{"compound": "LiCaMgAlS4", "space_group": "Pc, #7", "method": "r²SCAN", "total magnetic moment per atom [μB per atom]": 0.00}
{"compound": "YCo2Si2", "space_group": "P4/nmm, #129", "method": "r²SCAN", "formation energy per atom [eV/atom]": -0.68}
{"compound": "LiMnAu6", "space_group": "Fm-3m, #225", "method": "r²SCAN", "V/N [Å3/atom]": 16.8}
{"compound": "MgGeN2", "space_group": "P41212", "measured": "MgGeN2 (Pna21): band gap 4.28 eV (film, optical transmittance)", "method": "HSE06", "calculated E_gap [eV]": 3.96}
{"compound": "ScTi2", "space_group": "P6/mmm, #191", "method": "r²SCAN", "formation energy per atom [eV/atom]": 0.08}
{"compound": "Sc2Cu3Sb3", "space_group": "Imm2", "method": "r²SCAN", "density [g/cm3]": 6.27, "decomposition energy ΔE_d (compound minus competing phases) [meV per atom]": -6, "E_coh [eV/atom]": 3.99, "density of states at the Fermi energy [per eV per atom]": 0.09}
{"compound": "gadolinium titanate (Gd2Ti2O7)", "space_group": "Fd-3m, #227", "measured": "band gap 3.5 eV (cubic pyrochlore)", "method": "r²SCAN", "calculated E_gap [eV]": 3.18}
{"compound": "Mo2C8O2NCl4", "space_group": "Amm2", "method": "r2SCAN+rVV10", "remark": "the magnetic order is undecided", "max. atomic moment [Bohr magnetons]": 0.08, "magnetization [T]": 0.02, "absolute spin polarisation at the Fermi level [%]": 0.00, "energetic preference for ferromagnetism over the lowest-lying alternative ordering [meV per magnetic atom]": 3}
{"compound": "Li6Cu2ZnGe3", "space_group": "Imm2, #44", "method": "r2SCAN+rVV10, from the optical spectrum", "free-carrier plasma energy [eV]": 5.84}
{"compound": "HoBO3", "space_group": "R-3c, #167", "method": "r²SCAN", "max. principal κ_L (300 K, BTE, r2SCAN) [W/m-K]": 5.69, "r2SCAN lattice thermal conductivity to linear CTE ratio κ_L/α at 300 K [MW/m]": 2.10}
{"compound": "pyrite-type silica", "space_group": "Pa-3, #205", "system": "gap: own, wavelength: 193, thickness: 500", "measured": "SiO2 (quartz (amethyst), P3121): size of the birefringence 0.009 (single crystal); SiO2 (quartz, P3121): refractive index 1.555 (average index)", "method": "r²SCAN", "calculated absorption onset offset E_onset − E_g [eV]": 0.01, "calculated Kane energy E_P of the lowest direct interband transition [eV]": 6.68, "RI at 193 nm": 1.93, "birefringence at 193 nm": 0.000}
{"compound": "CdZn2TeIBr3", "space_group": "Imm2", "method": "r2SCAN with the gap of HSE06, with independent particles", "Im(ñ) of the film at 193 nm": 1.22, "193 nm refractive index (RI) of the film": 2.21}